DFT results

Q: What does HSE give for Ge2CN4 (Aea2)?
A: The calculated band gap is 5.08 eV.

Task: estimate the HSE03 result for ordered Ge0.5Si3.5C (R3m, No. 160) (-3% biaxial strain in the (0001) plane).
Answer: calculated band gap 0.00 eV

Experiment gives NbAs (I41md) a band gap of 0 eV (a metal, no gap).
Task: estimate the mBEEF result for NbAs (I41md).
Answer: calculated band gap 0.00 eV

Task: estimate the PBEsol+DMFT result for Al4NbLu (F-43m, No. 216).
Answer: calculated band gap 0.00 eV

Q: What does HISS give for MgCaNa2As2 (P-4m2, No. 115)?
A: The calculated band gap is 1.98 eV.

Measurements on CdAg (Pm-3m) find a band gap of 0 eV (metallic, no gap).
Q: What does HSEsol give for CdAg (P4/nmm)?
A: The calculated band gap is 0.00 eV.

Q: What does LDA (VWN) give for Sn2TlKBr6 (R3, No. 146)?
A: The calculated band gap is 1.30 eV.

Task: estimate the HSE result for Sr3In2O5Se (P4/mmm) (on the lattice of Ba3In2O5Se).
Answer: calculated band gap 0.91 eV

Task: estimate the PBEsol+D3 result for CrB-type calcium monosilicide (Cmcm, No. 63) (-3% uniaxial strain along [100]).
Answer: calculated band gap 0.00 eV

Task: estimate the r2SCAN0 result for Sc5YO9 (P31m).
Answer: calculated band gap 6.36 eV

Q: What does LAK give for ordered Ga0.5Al0.5Sb (R3m, No. 160)?
A: The calculated band gap is 0.46 eV.

Q: What does HSE give for Zn7S3SeTe3 (R3m, No. 160)?
A: The calculated band gap is 1.23 eV.

Q: What does HISS give for ordered Hg0.8Zn0.2S0.8Te0.2 (Imm2, No. 44)?
A: The calculated band gap is 0.55 eV.

Q: What does revTPSS give for NbFePbSrO6 (F-43m, No. 216) (remark: not the ground state)?
A: The calculated band gap is 0.20 eV.

Q: What does PBEsol+D3(BJ) give for BaO4Br2 (Ccce) (remark: doubtful: it relaxed to a cell whose proportions differ from the given one's by over 8%)?
A: The calculated band gap is 1.02 eV.

Task: estimate the mBEEF result for In2B4As3Sb3 (P3m1, No. 156).
Answer: calculated band gap 0.00 eV

Q: What does DFT-LDA give for Zn2MgBa (Fm-3m, No. 225)?
A: The calculated band gap is 0.00 eV.

Task: estimate the HSE result for SnPbGe2Si8 (P1) (+2.4% biaxial strain in the (010) plane, other dimensions held).
Answer: calculated band gap 0.65 eV

Task: estimate the HSE result for CdTlGaSe2Te2 (C2) (on the lattice of CdInGaSe2Te2).
Answer: calculated band gap 1.21 eV

Experiment gives FeAgSe2 (I-42d) a band gap of 0.23 eV (chalcopyrite).
Task: estimate the HSE result for chalcopyrite FeAgSe2 (I-42d, No. 122).
Answer: calculated band gap 1.71 eV

Task: estimate the DFT-LDA result for SnTiTeSSe2 (P1, No. 1).
Answer: calculated band gap 0.19 eV

Experimentally, unstrained AgAlSe2 (chalcopyrite, I-42d) has a band gap of 2.55 eV.
Task: estimate the M06-SX result for silver aluminium selenide (P-4m2, No. 115) (-1.2% biaxial strain in the (001) plane).
Answer: calculated band gap 2.08 eV

Q: What does HSE give for ZnNiPtAg (I-4m2, No. 119) (on the lattice of MgPtNiZn)?
A: The calculated band gap is 0.00 eV.

Task: estimate the HISS result for Ge6SiC (R3m, No. 160) (-1% uniaxial strain along [0001]).
Answer: calculated band gap 0.00 eV